{"formula": "α-tellurium dioxide", "xc": "r2SCAN", "cell volume per atom [A^3/atom]": 15, "expt.": "volume = 14.66 Å³/atom (diffraction)"}
{"formula": "rock-salt VC", "sg": "Fm-3m", "xc": "PBEsol", "cell volume per atom [A^3/atom]": 9, "expt.": "volume = 9.14 Å³/atom (diffraction)"}
{"formula": "Cs₅As₃O₁₀", "sg": "P2₁2₁2₁, orthorhombic", "xc": "r²SCAN+rVV10", "cell volume per atom [A^3/atom]": 21}
{"formula": "Si₄TeSe₇", "sg": "P2, monoclinic", "xc": "r2SCAN", "cell volume per atom [A^3/atom]": 28}
{"formula": "Mg20Sb13", "sg": "C2/m", "xc": "r²SCAN+rVV10", "cell volume per atom [A^3/atom]": 29}
{"formula": "Y2Pd8Si3As2", "sg": "Cmce", "xc": "r2SCAN", "cell volume per atom [A^3/atom]": 17}
{"formula": "Mn₂Co₂RhSb₂", "sg": "P4̄m2, tetragonal", "xc": "r2SCAN", "cell volume per atom [A^3/atom]": 16}
{"formula": "1T-hafnium diselenide", "xc": "r²SCAN+rVV10", "cell volume per atom [A^3/atom]": 25}
{"formula": "FeTa₃₅N₁₈", "sg": "Cm, monoclinic", "xc": "r2SCAN", "cell volume per atom [A^3/atom]": 13}
{"formula": "Ba4As2Te", "sg": "I-42d", "xc": "r²SCAN+rVV10", "cell volume per atom [A^3/atom]": 37}
{"formula": "Ti9Zn8N6", "sg": "P-3", "case": "no spin", "xc": "r2SCAN", "cell volume per atom [A^3/atom]": 12}
{"formula": "Y₃NiSb₃", "sg": "P4/nmm, tetragonal", "xc": "PBEsol", "cell volume per atom [A^3/atom]": 25}